DFT results

PET-OMat-S (machine-learned potential) run on β-MoB2 in R-3m, +1.5% biaxial strain in the (0001) plane finished: atomic volume = 9.4 Å3/atom; vs experiment: unstrained MoB2 (P6/mmm): volume = 8.14 Å³/atom (diffraction)
r2SCAN run on D022 TiAl3 in I4/mmm, at 1.5 GPa finished: atomic volume = 15.4 Å3/atom